According to MACE-MPA-0 (machine-learned potential), SrCaSn4O10 (space group P1) has an energy of formation of -2.1 eV/atom.

According to r²SCAN, Bi1 K1 O6 Ti2 (space group R3) has an energy of formation of -2.7 eV/atom.

According to r²SCAN-L, S4 Ta2 Te2 W1 (space group P3m1) (remark: doubtful: it includes the strain energy of another functional's geometry) has an energy of formation of -0.8 eV/atom.

According to MS-PBEl, Cu3 Ti2 (space group P4/nmm) (remark: doubtful: it includes the strain energy of another functional's geometry) has an energy of formation of -0.2 eV/atom. As measured, it has a formation enthalpy of -46.8 kJ/mol (calorimetry).

At the HSE06 level, Sn3Ge2Si3 (space group P3m1) (remark: doubtful: it includes the strain energy of another functional's geometry) shows an energy of formation of 0.2 eV/atom.

At the rev-vdW-DF2 level, S1 Sc2 Se2 (space group R3m) shows an energy of formation of -1.8 eV/atom.

At the GGA-PBEsol level, Ag3 Co3 Pt1 Rh1 (space group P-4m2) shows an energy of formation of 0.3 eV/atom.

At the r²SCAN level, Al2 La1 Pd2 (space group P4/nmm) shows an energy of formation of -0.9 eV/atom.

According to LDA, Al1 Cu4 La5 (space group P4/mmm) (remark: doubtful: it includes the strain energy of another functional's geometry) has an energy of formation of -0.1 eV/atom.

At the GGA-PBEsol level, Ba3 O7 Sc2 (space group I4/mmm) shows an energy of formation of -2.9 eV/atom.

At the MACE-MPA-0 (machine-learned potential) level, SiSe (silicon monoselenide) (space group Fm-3m) (remark: doubtful: it includes the strain energy of another functional's geometry) shows an energy of formation of 0.1 eV/atom.

At the SCAN+rVV10 level, Al2 Ga3 In2 P7 (space group R3m) (remark: doubtful: it includes the strain energy of another functional's geometry) shows an energy of formation of -0.5 eV/atom.

At the MS1 level, ZrMo2Se2Te4 (space group P3m1) (remark: doubtful: it includes the strain energy of another functional's geometry) shows an energy of formation of -0.6 eV/atom.

According to GGA-PBEsol, NbPt2 (space group Immm) has an energy of formation of -0.7 eV/atom.

At the PET-OMat-S (machine-learned potential) level, Al2 Fe3 Mn1 (space group Cmmm) shows an energy of formation of -0.2 eV/atom.

At the GGA-PBEsol level, Bi2 Pb1 Sn1 (space group I-42d) shows an energy of formation of 0.3 eV/atom.